Calculated properties

According to PET-MAD-S 1.6 (machine-learned potential), NbW2 (I4/mmm) (-1.6% biaxial strain in the (001) plane) (remark: without LO-TO splitting) has a highest zone-center phonon frequency of 232 cm⁻¹.
At the PET-OMAD-S (machine-learned potential) level, tetragonal Rb$_3$BrI$_2$ (P4/mmm, tetragonal) (remark: without LO-TO splitting) shows a highest zone-center phonon frequency of 97 cm⁻¹.
At the GFN1-xTB (tight binding) level, trigonal In$_3$GaN$_3$As (P3m1, trigonal) (remark: without LO-TO splitting) shows a highest zone-center phonon frequency of 450 cm⁻¹.
At the PBE+D3(BJ) level, orthorhombic InOBr (Pmmn, orthorhombic) (+3% axial strain in the [010] direction) (remark: without LO-TO splitting) shows a highest zone-center phonon frequency of 552 cm⁻¹.
At the GGA-PBE level, trigonal ordered Hg$_{0.25}$Zn$_{0.75}$S (P3m1, trigonal) ((0001)-plane biaxial strain: +1.5%) (remark: without LO-TO splitting) shows a highest zone-center phonon frequency of 316 cm⁻¹.
At the PET-OMat-S (machine-learned potential) level, hexagonal Hf$_2$N$_2$S (P6$_3$/mmc, hexagonal) ((0001)-plane biaxial strain: -4.5%) (remark: without LO-TO splitting) shows a highest zone-center phonon frequency of 698 cm⁻¹.
According to GGA-PBE, tetragonal ordered CdS$_{0.5}$Se$_{0.5}$ (P$\bar{4}$m2, tetragonal) (remark: without LO-TO splitting) has a highest zone-center phonon frequency of 236 cm⁻¹.
According to SevenNet-l3i5 (machine-learned potential), tetragonal ordered Cs$_{0.5}$K$_{0.5}$SnI$_3$ (P4/mmm, tetragonal) (remark: without LO-TO splitting) has a highest zone-center phonon frequency of 115 cm⁻¹.
At the SCC-DFTB (tight binding) level, hexagonal diamond Si ((0001)-plane biaxial strain: +1.5%) (remark: without LO-TO splitting) shows a highest zone-center phonon frequency of 501 cm⁻¹. In the lab, unstrained Si (4-layer polytype, P63/mmc) shows a highest zone-centre phonon of 516 cm⁻¹ (powder, Raman at room temperature).
At the PBE+D3(BJ) level, tetragonal Si$_2$CGe (P$\bar{4}$m2, tetragonal) (remark: without LO-TO splitting) shows a highest zone-center phonon frequency of 623 cm⁻¹.
According to PBE+D3(BJ), 1T-HfS$_2$ (P$\bar{3}$m1, trigonal) ((0001) in-plane biaxial strain of +1.6%, no out-of-plane cell relaxation) (remark: without LO-TO splitting) has a highest zone-center phonon frequency of 323 cm⁻¹. Experimentally, unstrained HfS2 (P-3m1) has a highest zone-centre phonon of 336 cm⁻¹ (single crystal, Raman scattering).
According to GGA-PBEsol, cubic Hf$_3$TaC$_4$ (Pm$\bar{3}$m, cubic) (remark: without LO-TO splitting) has a highest zone-center phonon frequency of 605 cm⁻¹.
According to GGA-PBEsol, trigonal MgZn$_2$SSe$_2$ (P3m1, trigonal) (fixed CdZn$_2$SSe$_2$ cell) (remark: without LO-TO splitting) has a highest zone-center phonon frequency of 328 cm⁻¹.
At the LDA level, orthorhombic CaCuOS (Pmmm, orthorhombic) (remark: without LO-TO splitting) shows a highest zone-center phonon frequency of 459 cm⁻¹.
According to GGA-PBE, PbGe (F-43m) (remark: without LO-TO splitting) has a highest zone-center phonon frequency of 168 cm⁻¹.
According to PET-OMat-S (machine-learned potential), monoclinic YSc$_2$N$_3$ (P2$_1$/m, monoclinic) (remark: without LO-TO splitting) has a highest zone-center phonon frequency of 611 cm⁻¹.
At the MACE-MPA-0 (machine-learned potential) level, tetragonal RuNiAl$_2$ (P4/mmm, tetragonal) ((001)-plane biaxial strain: -0.8%) (remark: without LO-TO splitting) shows a highest zone-center phonon frequency of 375 cm⁻¹.
According to GGA-PBEsol, low quartz (SiO$_2$) ((0001) in-plane biaxial strain of -3%, no out-of-plane cell relaxation) (remark: without LO-TO splitting) has a highest zone-center phonon frequency of 1132 cm⁻¹. When unstrained SiO2 (P3221) is measured, the highest zone-centre phonon is 1157 cm⁻¹ (1.5 K, infrared reflectivity fit).
At the MACE-MPA-0 (machine-learned potential) level, Pb3GeSn2 (Imm2) (remark: without LO-TO splitting) shows a highest zone-center phonon frequency of 149 cm⁻¹.
At the GGA-PBE level, B2 ScRu (Pm-3m) (-3.6% uniaxial strain along [001], other dimensions held) (remark: without LO-TO splitting) shows a highest zone-center phonon frequency of 224 cm⁻¹.
At the LDA level, trigonal ordered MgCl$_{1.5}$Br$_{0.5}$ (P3m1, trigonal) (remark: without LO-TO splitting) shows a highest zone-center phonon frequency of 397 cm⁻¹.
According to GGA-PBEsol, rutile HfO$_2$ (P4$_2$/mnm, tetragonal) (+3% axial strain in the [110] direction) (remark: without LO-TO splitting) has a highest zone-center phonon frequency of 777 cm⁻¹. When unstrained HfO2 (P21/c) is measured, the highest zone-centre phonon is 773 cm⁻¹ (Raman scattering).
At the revPBE level, fluorite-type CoSi2 (Fm-3m) (remark: without LO-TO splitting) shows a highest zone-center phonon frequency of 328 cm⁻¹.
At the GGA-PBE level, wurtzite GaP (under uniaxial strain of +2.4% in the [11$\bar{2}$0] direction, other dimensions fixed) (remark: without LO-TO splitting) shows a highest zone-center phonon frequency of 347 cm⁻¹. When unstrained GaP (F-43m) is measured, the highest zone-centre phonon is 364.2 cm⁻¹ (far-infrared ellipsometry).
At the PET-OMAD-S (machine-learned potential) level, Sc5AlN6 (Cm) (remark: without LO-TO splitting) shows a highest zone-center phonon frequency of 689 cm⁻¹.
At the PET-OMat-S (machine-learned potential) level, trigonal In$_2$AlP$_2$As (P3m1, trigonal) (remark: without LO-TO splitting) shows a highest zone-center phonon frequency of 361 cm⁻¹.
At the SevenNet-l3i5 (machine-learned potential) level, tetragonal Ba$_2$LaAg$_3$O$_6$ (P4/mmm, tetragonal) (remark: without LO-TO splitting) shows a highest zone-center phonon frequency of 614 cm⁻¹.
At the PET-OMAD-S (machine-learned potential) level, rhombohedral perovskite LaGaO$_3$ ((0001)-plane biaxial strain: -0.75%) (remark: without LO-TO splitting) shows a highest zone-center phonon frequency of 681 cm⁻¹.
According to LDA, omega-phase Ti ((11$\bar{2}$0)-plane biaxial strain: -0.8%) (remark: without LO-TO splitting) has a highest zone-center phonon frequency of 227 cm⁻¹.
According to GFN1-xTB (tight binding), zinc-blende CuBr ((111)-plane biaxial strain: +2%) (remark: without LO-TO splitting) has a highest zone-center phonon frequency of 162 cm⁻¹. In experiments on unstrained CuBr (F-43m), the highest zone-centre phonon is 138 cm⁻¹ (single crystal, 80 K, Raman).
At the GGA-PBE level, orthorhombic MgAu$_2$SiS$_4$ (Pmn2$_1$, orthorhombic) (remark: without LO-TO splitting) shows a highest zone-center phonon frequency of 498 cm⁻¹.
At the GGA-PBEsol level, rock-salt InN (-1.6% axial strain in the [001] direction) (remark: without LO-TO splitting) shows a highest zone-center phonon frequency of 341 cm⁻¹. When InN (F-43m) is measured, the highest zone-centre phonon is 457 cm⁻¹ (film, Raman scattering).